Compound  Space group  System  Method  Remark  Result  experiment
α-trigermanium tetranitride  -  under uniaxial strain of -2.25% in the [1-100] direction, other dimensions fixed  GGA-PBEsol  -  mean distance to the nearest neighbour 1.822 Å; shortest distance from N to its first shell of neighbours 1.814 Å; longest distance from N to its first shell of neighbours 1.843 Å  -
Ge2SiN4  P21/m, No. 11  +3% (001) biaxial strain  HSE06@PBE  -  theoretical smallest direct gap 4.321 eV  -
CrWN2  P-6m2, No. 187  -  GGA-PBEsol  -  density of states within about 0.2 eV of the Fermi level 0.773 states/eV per atom; mean Fermi velocity 3.265 10⁵ m/s; spin polarisation near the Fermi level 21.73 %; largest spin moment on one atom 0.577 μB  -
ZnGe2O5  P-1, No. 2  -  rigid-ion Morse (force field)  -  volume 10.6 Å³/atom  -
B2 ruthenium monosilicide  -  +2% (001) biaxial strain  GGA-PBE  -  density of states within about 0.2 eV of the Fermi level 0.138 states/eV per atom; energy relative to the unstrained cell 16.64 meV/atom; mean in-plane stress, positive in tension 10.43 GPa  -
Mg3ZnCd2S3Se3  Cm  -  r²SCAN  -  theoretical smallest direct gap 2.260 eV  -
ordered Mg0.25Cd0.125Zn0.625Se  R3m, No. 160  -1% (0001) biaxial strain  GGA-PBE  -  lattice constant a 4.095 Å; lattice constant c 82.04 Å; density 4.681 g/cm³; mean distance to the nearest neighbour 2.505 Å; shortest distance from Cd to its first shell of neighbours 2.618 Å; longest distance from Cd to its first shell of neighbours 2.661 Å  -
VFeP2S6  C2, No. 5  -  rVV10  -  volume 19.5 Å³/atom  -
NaSnP  P63mc, No. 186  -  GGA-PBE  -  elastic constant C33 38.58 GPa; elastic constant C44 10.26 GPa; Poisson's ratio (Hill average) 0.246; longitudinal speed of sound in a polycrystal 3.770 km/s; transverse speed of sound in a polycrystal 2.187 km/s; elastic Debye temperature 242.8 K  -
A15 trivanadium silicide  -  +1% (111) biaxial strain  PET-MAD-S 1.6 (machine-learned potential)  -  lowest optical phonon at the zone centre (negative if imaginary) 168.8 cm⁻¹  -
Ag2Cu3NiSn2  R3m, No. 160  -  GGA-PBE  -  formation energy 0.08 eV/atom  -
ScGaN2  Pmc21  -  PET-OMAD-S+D3(BJ) (machine-learned potential)  -  formation energy -1.22 eV/atom  -
body-centered cubic metallic silver  -  -  GGA-PBE  -  volume 17.9 Å³/atom  Ag (Fm-3m): volume = 16.87 Å³/atom (diffraction)
Na3Bi2  C2/c, No. 15  -2.4% [100] uniaxial strain  r²SCAN  doubtful  density of states within about 0.2 eV of the Fermi level 0.279 states/eV per atom  -
rock-salt ZrC  Fm-3m  -  GGA-PBEsol  -  density of states within about 0.2 eV of the Fermi level 0.154 states/eV per atom; mean Fermi velocity 5.642 10⁵ m/s  -
HfGeO4  Pmmn  -  GGA-PBEsol  -  volume 10.4 Å³/atom  HfGeO4 (I41/a): volume = 10.34 Å³/atom (diffraction)